monoclinic SnGe3Si2N8 in No. 6, +4.5% shear strain between [010] and [001] | PET-OMAD-S (machine-learned potential) | energy relative to the unstrained cell 3.770 meV/atom | shear stress 2.255 GPa
trigonal CrSSe in No. 156, -3% biaxial strain in the (0001) plane | rev-vdW-DF2 | calculated band gap 0.00 eV
trigonal Sn4ZrSe10 in No. 164 | r²SCAN+rVV10 | electron effective mass 0.40 electron masses
hexagonal WN in No. 187 | CHGNet 0.3.0 (machine-learned potential) | lowest optical phonon at the zone centre (negative if imaginary) 227.5 cm⁻¹
TaNb3VN5 in Cm | PET-OMat-S (machine-learned potential) | bulk modulus 325 GPa
CaF2 in Fm-3m | PBE | lattice constant a 5.516 Å | density 3.090 g/cm³ | mean distance to the nearest neighbour 2.388 Å | shortest distance from Ca to its first shell of neighbours 2.388 Å | longest distance from Ca to its first shell of neighbours 2.388 Å; vs measured: a = 5.453 Å (single crystal), density 3.18 g/cm³ (cubic, 293 K)
trigonal Na2PdC2 in No. 164, -1.2% biaxial strain in the (0001) plane | GLLB-SC (remark: doubtful) | hole mass (harmonic mean over directions) 0.823 m_e
rhombohedral SiGe in No. 166, -1% uniaxial strain along [11-20] | Tersoff (force field) | energy relative to the unstrained cell 0.971 meV/atom | uniaxial stress, positive in tension -1.449 GPa
orthorhombic BaSrZrTiO6 in No. 25, +4.5% biaxial strain in the (001) plane, other dimensions held | PBE | calculated band gap 2.24 eV
Sc2AlGaP4 in P4/mmm | PET-MAD-S 1.6 (machine-learned potential) | formation energy -0.85 eV per atom
orthorhombic ZrGe2SiO8 in No. 44, at 4 GPa | PET-OMat-S (machine-learned potential) | volume 10.0 Å³ per atom
trigonal SrAl2Ge2 in No. 164, on the lattice of SrAl2Si2 | PW91 | density of states within about 0.2 eV of the Fermi level 0.106 states/eV per atom
rhombohedral GeBiSbS4 in No. 160 | r²SCAN+rVV10 | formation energy -0.32 eV per atom
Sb2Ge3O9, sheet, +0.5% uniaxial strain in its plane, at right angles to a shortest lattice vector | r2SCAN | calculated band gap 4.68 eV
tetragonal Hg5S4Se in No. 119 | PET-MAD-S 1.6 (machine-learned potential) | shear modulus (Hill average) 12.35 GPa | Young's modulus (Hill average) 34.36 GPa | elastic constant C11 74.47 GPa | elastic constant C12 34.43 GPa | elastic constant C13 48.19 GPa | elastic constant C33 60.61 GPa
rhombohedral InAlPSb in No. 160 | HSE06@PBE | calculated smallest direct gap 0.729 eV
Al4AsP3 in P-43m, +1.5% biaxial strain in the (111) plane | PBE (remark: without LO-TO splitting) | highest zone-center phonon 409 cm⁻¹
monoclinic Cd5Zn3Se8 in No. 8 | MACE-MPA-0+D3(BJ) (machine-learned potential) | volume 26.4 Å³ per atom
IrMoO5 in Amm2, +2.4% biaxial strain in the (001) plane | r2SCAN | volume 13.6 Å³ per atom
TiN, +0.75% uniaxial strain along [111] | PBEsol | volume 9.3 Å³ per atom; vs measured: unstrained TiN (Fm-3m): volume 9.49 Å³/atom (diffraction)
Hf2Rh in I4/mcm, +2% biaxial strain in the (100) plane | PET-OMAD-S (machine-learned potential) | energy relative to the unstrained cell 5.204 meV/atom | mean in-plane stress, positive in tension 2.387 GPa
gamma-TiCu in No. 129, +0.5% biaxial strain in the (100) plane | PET-OMat-S (machine-learned potential) | energy relative to the unstrained cell 0.379 meV/atom | mean in-plane stress, positive in tension 0.761 GPa
monoclinic NbMoS4 in No. 8 | rVV10 | volume 19.1 Å³ per atom
hexagonal Na6CS in No. 187 | PBEsol | density of states within about 0.2 eV of the Fermi level 0.227 states/eV per atom
rhombohedral PbAl2ZrO6 in No. 155 | r2SCAN | lowest optical phonon at the zone centre (negative if imaginary) -229.5 cm⁻¹
trigonal Ta2NbCrN4 in No. 156 | PBE | density of states within about 0.2 eV of the Fermi level 0.330 states/eV per atom | spin polarisation near the Fermi level 1.62 % | largest spin moment on one atom 1.557 μB
monoclinic Sn3Ge5 in No. 8 | PBE | volume 28.4 Å³ per atom
orthorhombic TaNbSb2 in No. 44 | PBE | volume 21.4 Å³ per atom
L10 FePd in P4/mmm, spins alternating (110) planes | PBEsol | volume 13.3 Å³ per atom
monoclinic HfTaC2 in No. 12, C2/m order | r2SCAN | density of states within about 0.4 eV of the Fermi level 0.244 states/eV per atom | energy relative to the Cm order 3.846 meV/atom
rutile CrO2 in P42/mnm, started as Pnnm | PBEsol | magnetic moment 0.67 μB per atom; vs measured: saturation moment per atom 0.667 μB (tetragonal, low temperature)
trigonal Hg6SeTe5 in No. 156 | PBEsol (remark: doubtful) | volume 33.6 Å³ per atom